Computed values

Q: What does r2SCAN+D3(BJ) give for C34H26 [P-1] (pressurized to 1.5 GPa)?
A: The atomic volume is 8.5 Å³/atom.
In experiments on C34H26 (P-1) at ambient pressure, the volume is 10.47 Å³/atom (293 K, diffraction).

Q: What does MACE-MPA-0 (machine-learned potential) give for NiCoSi [P4/nmm]?
A: The GH is 38.54 GPa, the E_Hill is 108.1 GPa, the second-order elastic constant C11 is 213.7 GPa, the second-order elastic constant C12 is 144.2 GPa, the second-order elastic constant C13 is 158.1 GPa and the second-order elastic constant C33 is 360.6 GPa.

Task: estimate the DFT (PBEsol) result for niobium molybdenum tungsten sulfide (Nb2MoWS10) [P-4m2] (remark: doubtful).
Answer: D(E) averaged from about 0.4 eV below to about 0.4 eV above EF 0.382 states/eV per atom

Task: estimate the r2SCAN+D3(BJ)-ATM result for C18H16N2O4 [P-1] (pressurized to 1.5 GPa) (remark: doubtful).
Answer: direction-averaged hole mass mh (harmonic mean) 4.072 m0

Q: What does DFT (LDA) give for trirutile Bi2MgO6 ([110] axis strained uniaxially by +3%)?
A: The E_strain is 8.301 meV atom⁻¹ and the uniaxial normal stress (compression negative) is 6.709 GPa.

Task: estimate the DFT (r2SCAN) result for Ba2NaO6At [Fm-3m] (remark: doubtful).
Answer: direction-averaged hole mass mh (harmonic mean) 1.667 m0

Q: What does AM05 give for Ga2InSb3As6 [P3m1]?
A: The computed Eg is 0.00 eV.

Task: estimate the DFT (PBEsol) result for intermetallic PrAgAl3 [I4mm] (remark: doubtful).
Answer: D(E) averaged from about 0.2 eV below to about 0.2 eV above EF 1.782 states/eV per atom

Q: What does r2SCAN+D3(BJ) give for C10H6S2 [P-1] (pressurized to 1 GPa) (remark: doubtful)?
A: The direction-averaged hole mass mh (harmonic mean) is 2.648 m0.

Task: estimate the DFT (r2SCAN) result for lanthanum yttrium bismuth oxide (LaYBiO2) [P4/mmm].
Answer: atomic volume 21.9 Å³/atom

Task: estimate the LDA (VWN) result for intermetallic TaRuCo2 [I4/mmm] (under biaxial strain of +1.6% in the (001) plane, other dimensions fixed).
Answer: D(E) averaged from about 0.2 eV below to about 0.2 eV above EF 0.943 states/eV per atom and ⟨vF⟩ 2.711 10⁵ m/s

Q: What does DFT (r2SCAN) give for nickel boride (Ni3B2) [Immm] ([001] axis strained uniaxially by +2%)?
A: The lattice constant a is 3.004 Å, the lattice constant b is 4.428 Å, the lattice parameter c is 6.374 Å, the ρ_calc is 7.744 g cm⁻³, the mean distance to the closest neighbouring atom is 1.960 Å and the minimum distance from Ni to its nearest neighbors is 2.008 Å.
As measured, unstrained Ni3B2 (phase not stated) has a density of 7.5 g/cm³ (pycnometric).

Task: estimate the MS2 result for AlB2-type TaB2 [P6/mmm] (+3% biaxial strain in the (10-10) plane).
Answer: spectral reflectance at 589 nm 72.97 %, n(589 nm) 1.783, extinction coefficient κ (λ = 589 nm) 4.318, n(193 nm) 2.242 and extinction coefficient κ (λ = 193 nm) 1.959

Q: What does DFT (PBEsol) give for tin lead sulfide (SnPbS2) [Pmmm]?
A: The formation energy per atom is -0.50 eV per atom.

Q: What does r2SCAN+rVV10 give for VTiCSi [P-3m1] ([0001] axis strained uniaxially by -0.8%)?
A: The atomic volume is 11.9 Å³/atom.

Q: What does PET-OMat-S (machine-learned potential) give for intermetallic Ta7Ir [Im-3m]?
A: The bulk modulus B is 214 GPa.

Task: estimate the vdW-DF-C09 result for hafnium titanium vanadium selenide (HfTiVSe6) [Cm].
Answer: computed Eg 0.00 eV

Q: What does DFT (PBEsol) give for molybdenum zinc oxide (Mo2ZnO4) [Fd-3m] ([110] axis strained uniaxially by -1.5%)?
A: The D(E) averaged from about 0.4 eV below to about 0.4 eV above EF is 0.491 states/eV per atom, the E_strain is 0.857 meV atom⁻¹ and the uniaxial normal stress (compression negative) is -1.612 GPa.

Q: What does DFT (PBEsol) give for Sc3O4At [P4/mmm]?
A: The direction-averaged hole mass mh (harmonic mean) is 0.365 m0 and the median energy of optical transitions is 5.754 eV.

Q: What does WC give for CsAuHgTe2 [Cmme] (remark: doubtful: it relaxed to a cell whose proportions differ from the given one's by over 8%)?
A: The me* is 0.33 m0.

Task: estimate the MACE-MPA-0 (machine-learned potential) result for LiBaAgHfS4 [P-42c] (remark: without LO-TO splitting).
Answer: highest phonon wavenumber at q = 0 (without LO–TO splitting) 358 cm-1

Task: estimate the hybrid DFT (HSE06) result for rubidium potassium sodium antimonide (Rb4KNaSb2) [P-6m2].
Answer: computed minimum vertical band gap 0.763 eV

Task: estimate the SCAN result for CTAS (Ca3Al3Si2TaO14).
Answer: computed minimum vertical band gap 5.313 eV

Task: estimate the SCAN+rVV10 result for ZnPb4SeTe4 [I4/mmm].
Answer: formation energy per atom -0.31 eV per atom

Q: What does HLE17 give for SbAs3Se6 [P21/m]?
A: The computed minimum vertical band gap is 0.999 eV.

Task: estimate the DFT (r2SCAN) result for Hf2W2N3 [Imm2].
Answer: D(E) averaged from about 0.2 eV below to about 0.2 eV above EF 0.488 states/eV per atom

Task: estimate the DFT (PBEsol) result for strontium iron selenide (SrFe2Se4) [I4/m] ((001) in-plane biaxial strain of +2.4%).
Answer: magnetic moment 0.19 μB per atom

Task: estimate the vdW-DF-C09 result for antiperovskite CuCo3N.
Answer: D(E) averaged from about 0.2 eV below to about 0.2 eV above EF 1.472 states/eV per atom, spin polarisation in the vicinity of the Fermi level -52.66 %, GH 103.9 GPa, E_Hill 270.3 GPa, second-order elastic constant C11 416.6 GPa and second-order elastic constant C12 131.0 GPa

Task: estimate the DFT (r2SCAN) result for hcp Mg ((0001) in-plane biaxial strain of +2%) (remark: doubtful: the k-mesh, or the interpolation on it, may be too coarse).
Answer: atomic volume 23.2 Å³/atom
Experimentally, unstrained Mg (P63/mmc) has a volume of 23.24 Å³/atom (diffraction).

Q: What does optB88-vdW give for intermetallic CoNi3Cu2 [P-3m1]?
A: The D(E) averaged from about 0.4 eV below to about 0.4 eV above EF is 1.140 states/eV per atom, the spin polarisation in the vicinity of the Fermi level is -60.88 % and the maximum site-projected spin moment is 1.610 μ_B.

Task: estimate the SevenNet-l3i5 (machine-learned potential) result for zirconium titanium nickel germanide (ZrTiNi2Ge4) [P4mm].
Answer: lowest ω_opt(Γ) (< 0 if imaginary) 85.12 cm-1

Task: estimate the DFT (PBEsol) result for Pb2Zn3STe4 [R3m].
Answer: formation energy per atom -0.27 eV per atom